{"compound": "trigonal WHfN", "space_group": "No. 157", "system": "neutral Hf_W defect, 27-atom cell", "method": "rSCAN", "near-Fermi-level density of states (DOS, window half-width ≈ 0.4 eV) [states/eV per atom]": 0.284}
{"compound": "hexagonal BN", "space_group": "No. 187", "system": "two-dimensional structure, 5 layers", "method": "rev-vdW-DF2", "cleavage energy [J/m²]": 0.39}
{"compound": "MnP-type VAs", "space_group": "No. 62", "system": "(0 0 1)-oriented surface, 9.4 Å film", "method": "PBEsol", "near-Fermi-level density of states (DOS, window half-width ≈ 0.2 eV) [states/eV per atom]": 0.972}
{"compound": "WSe2", "system": "sheet", "method": "r2SCAN", "E_vac − E_CBM [eV]": 3.69}
{"compound": "quartz (SiO2)", "space_group": "No. 152", "system": "(0001)-oriented surface, 9.1 Å film", "method": "PBE", "theoretical VBM–CBM gap [eV]": 3.64, "experiment": "bulk SiO2 (quartz, P3121): band gap = 9.0 eV (approximate)"}
{"compound": "trigonal In2CO", "space_group": "No. 156", "method": "r2SCAN", "remark": "doubtful", "near-Fermi-level density of states (DOS, window half-width ≈ 0.4 eV) [states/eV per atom]": 0.153}
{"compound": "hexagonal Os", "space_group": "No. 194", "method": "PET-OMat-S (machine-learned potential)", "average volume per atom [A^3/atom]": 14.4, "experiment": "volume = 13.99 Å³/atom (diffraction)"}
{"compound": "matlockite-type SrFCl", "space_group": "No. 129", "method": "PBE", "conduction-band effective mass [m₀]": 0.58}